- orthorhombic ordered Cd0.75Mg0.25Se0.25Te0.75 (Pmm2): DFT-r2SCAN density 5.151 g/cm³, mean distance to the nearest neighbour 2.730 Å, lattice constant a 4.553 Å, lattice constant b 9.099 Å, lattice constant c 6.407 Å, mean distance from the Mg site to its 4 nearest neighbours 2.783 Å
- tetragonal ordered Ga0.5Al1.5NSb (P-4m2): DFT-r2SCAN density 4.766 g/cm³, mean distance to the nearest neighbour 2.267 Å, lattice constant a 3.179 Å, lattice constant c 14.55 Å, mean distance from the N site to its 4 nearest neighbours 1.910 Å
- tetragonal Sr4ZnAu (P4/mmm): DFT-r2SCAN density 4.444 g/cm³, mean distance to the nearest neighbour 3.334 Å, lattice constant a 5.460 Å, lattice constant c 7.681 Å, mean distance from the Zn site to its 8 nearest neighbours 3.344 Å
- rhombohedral PdO2 (R-3m): HSE06+D3 density 6.612 g/cm³, mean distance to the nearest neighbour 1.990 Å, lattice constant a 3.025 Å, lattice constant c 13.16 Å, mean distance from the Pd site to its 6 nearest neighbours 1.990 Å [measured: PdO2 (rutile, P42/mnm): density = 7.44 g/cm³ (powder, pycnometric)]
- monoclinic TiSn2Se6 (C2/m): r2SCAN+rVV10 density 5.547 g/cm³, mean distance to the nearest neighbour 2.636 Å, lattice constant a 13.90 Å, lattice constant b 3.740 Å, lattice constant c 9.086 Å, β of the conventional cell 105.8 °
- cubic ordered Hf0.75Zr0.25O2 (P-43m): DFT-r2SCAN density 9.620 g/cm³, mean distance to the nearest neighbour 2.089 Å, lattice constant a 5.069 Å, mean distance from the Zr site to its 4 nearest neighbours 2.034 Å
- monoclinic YAl3Hf2N4 (Cm): r2SCAN+D3(BJ) density 7.574 g/cm³, mean distance to the nearest neighbour 2.116 Å, lattice constant a 15.49 Å, lattice constant b 3.102 Å, lattice constant c 5.351 Å, β of the conventional cell 96.39 °
- rhombohedral YNiAuZn (R3m): DFT-r2SCAN density 9.295 g/cm³, mean distance to the nearest neighbour 2.614 Å, lattice constant a 4.277 Å, lattice constant c 13.87 Å, mean distance from the Au site to its 10 nearest neighbours 2.805 Å
- hexagonal MoNb5N6 (P-62m): DFT-r2SCAN density 8.459 g/cm³, mean distance to the nearest neighbour 2.192 Å, lattice constant a 5.116 Å, lattice constant c 5.582 Å, mean distance from the Mo site to its 6 nearest neighbours 2.183 Å
- cubic K2AgRhF6 (Fm-3m): DFT-r2SCAN density 4.214 g/cm³, mean distance to the nearest neighbour 2.231 Å, lattice constant a 8.596 Å, mean distance from the K site to its 12 nearest neighbours 3.043 Å
- monoclinic AgHBrI (Pm): DFT-r2SCAN density 4.470 g/cm³, mean distance to the nearest neighbour 2.109 Å, lattice constant a 4.151 Å, lattice constant b 4.082 Å, lattice constant c 6.968 Å, β of the conventional cell 96.66 °
- hexagonal Ta2GeC (P63/mmc): DFT-r2SCAN density 13.10 g/cm³, mean distance to the nearest neighbour 2.327 Å, lattice constant a 3.253 Å, lattice constant c 12.35 Å, mean distance from the Ge site to its 12 nearest neighbours 2.975 Å
- K2NiF4-type Ba2SnO4: DFT-HSE06 density 6.643 g/cm³, mean distance to the nearest neighbour 2.229 Å, lattice constant a 4.152 Å, lattice constant c 13.26 Å, mean distance from the Ba site to its 8 nearest neighbours 2.851 Å [measured: a = 4.13, c = 13.27 Å; Ba2SnO4 (I4/mmm): density = 6.4 g/cm³ (nanostructure, experimental, nanocrystalline powder, hydrostatic in toluene)]
- NdRhIn2 (Cmcm): DFT-PBEsol density 9.096 g/cm³, mean distance to the nearest neighbour 2.747 Å, lattice constant a 4.431 Å, lattice constant b 9.919 Å, lattice constant c 7.921 Å, mean distance from the Nd site to its first shell of neighbours 2.713 Å [measured: a = 4.425 Å (polycrystal, X-ray diffraction, on the paper's own axes)]
- trigonal ordered In0.5Sc1.5NAs (P3m1): DFT-r2SCAN density 4.323 g/cm³, mean distance to the nearest neighbour 2.240 Å, lattice constant a 3.822 Å, lattice constant c 12.98 Å, mean distance from the Sc site to its first shell of neighbours 2.191 Å
- Ag2CuAsSe4 (I-4): DFT-r2SCAN density 5.715 g/cm³, mean distance to the nearest neighbour 2.453 Å, lattice constant a 5.972 Å, lattice constant c 10.92 Å, mean distance from the As site to its 4 nearest neighbours 2.395 Å
- rhombohedral Ge4CuSSe4 (R3m): DFT-PBEsol density 5.562 g/cm³, mean distance to the nearest neighbour 2.534 Å, lattice constant a 3.791 Å, lattice constant c 50.52 Å, mean distance from the Cu site to its 3 nearest neighbours 2.201 Å
- Li12SbAs3 (Pm-3m): DFT-PBEsol density 3.011 g/cm³, mean distance to the nearest neighbour 2.647 Å, lattice constant a 6.189 Å, mean distance from Sb to its 8 nearest neighbours 2.746 Å, mean distance from As to its 8 nearest neighbours 2.659 Å
- cubic YAg5 (F-43m): DFT-PBEsol density 9.249 g/cm³, mean distance to the nearest neighbour 2.861 Å, lattice constant a 7.670 Å, mean distance from the Y site to its 16 nearest neighbours 3.216 Å
- rhombohedral Sr3W2O9 (R-3m): DFT-HSE06 density 7.152 g/cm³, mean distance to the nearest neighbour 2.041 Å, lattice constant a 5.553 Å, lattice constant c 20.20 Å, mean distance from the Sr site to its 12 nearest neighbours 2.781 Å
- RbAuH2I4 (I222): DFT-r2SCAN density 4.772 g/cm³, mean distance to the nearest neighbour 2.268 Å, lattice constant a 6.619 Å, lattice constant b 8.858 Å, lattice constant c 9.402 Å, mean distance from the Au site to its 4 nearest neighbours 2.821 Å
- tetragonal HgSe (P42/mnm): DFT-r2SCAN density 7.457 g/cm³, mean distance to the nearest neighbour 2.634 Å, lattice constant a 7.537 Å, lattice constant c 4.383 Å, mean distance from Se to its 4 nearest neighbours 2.685 Å [measured: HgSe (F-43m): density = 8.25 g/cm³ (300 K)]
- orthorhombic Ag2PbSTe2 (Cmc21): DFT-r2SCAN density 6.267 g/cm³, mean distance to the nearest neighbour 2.629 Å, lattice constant a 13.56 Å, lattice constant b 7.594 Å, lattice constant c 7.311 Å, mean distance from the Pb site to its 4 nearest neighbours 2.772 Å
- tetragonal BeMgSnSiP4 (I-4): DFT-r2SCAN density 3.072 g/cm³, mean distance to the nearest neighbour 2.312 Å, lattice constant a 5.437 Å, lattice constant c 11.12 Å, mean distance from the Mg site to its 4 nearest neighbours 2.480 Å
- rhombohedral RbYSSe (R3m): DFT-r2SCAN density 4.086 g/cm³, mean distance to the nearest neighbour 2.952 Å, lattice constant a 4.142 Å, lattice constant c 23.42 Å, mean distance from the Rb site to its 6 nearest neighbours 3.379 Å
- orthorhombic LaNdRh4Pt6 (Immm): DFT-PBEsol density 14.72 g/cm³, mean distance to the nearest neighbour 2.708 Å, lattice constant a 5.266 Å, lattice constant b 8.645 Å, lattice constant c 9.245 Å, mean distance from La to its 18 nearest neighbours 3.305 Å
- ZrTiPd (Cmcm): DFT-r2SCAN density 7.527 g/cm³, mean distance to the nearest neighbour 2.798 Å, lattice constant a 4.560 Å, lattice constant b 10.37 Å, lattice constant c 4.582 Å, mean distance from Zr to its 14 nearest neighbours 3.064 Å
- tetragonal ZrNiGe2 (P4/nmm): DFT-r2SCAN density 7.581 g/cm³, mean distance to the nearest neighbour 2.560 Å, lattice constant a 3.796 Å, lattice constant c 8.975 Å, mean distance from the Ni site to its 4 nearest neighbours 2.364 Å
- hexagonal ZrS2 (P63mc): r2SCAN+D3(BJ) density 3.743 g/cm³, mean distance to the nearest neighbour 2.563 Å, lattice constant a 3.672 Å, lattice constant c 11.80 Å, mean distance from the Zr site to its 6 nearest neighbours 2.563 Å [measured: ZrS2 (hexagonal, P-3m1): density = 3.87 g/cm³]
- ZB InP, -1% biaxial strain in the (110) plane: DFT-HSE06 density 4.774 g/cm³, mean distance to the nearest neighbour 2.540 Å, shortest distance from P to its first shell of neighbours 2.540 Å, longest distance from P to its first shell of neighbours 2.549 Å, strain normal to the (110) plane 0.701 % [measured: unstrained InP (cubic, F-43m): density = 4.79 g/cm³]
- purple plague (AuAl2) (Fm-3m), +1.2% biaxial strain in the (001) plane: DFT-r2SCAN density 7.606 g/cm³, mean distance to the nearest neighbour 2.611 Å, shortest distance from Al to its first shell of neighbours 2.611 Å, longest distance from Al to its first shell of neighbours 2.611 Å, strain normal to the (001) plane -1.450 % [measured: unstrained AuAl2 (C1, Fm-3m): density = 7.5 g/cm³]
- Ra3Sr3S5O (Cm): DFT-r2SCAN density 5.198 g/cm³, mean distance to the nearest neighbour 2.929 Å, lattice constant a 7.570 Å, lattice constant b 13.14 Å, lattice constant c 7.609 Å, β of the conventional cell 109.4 °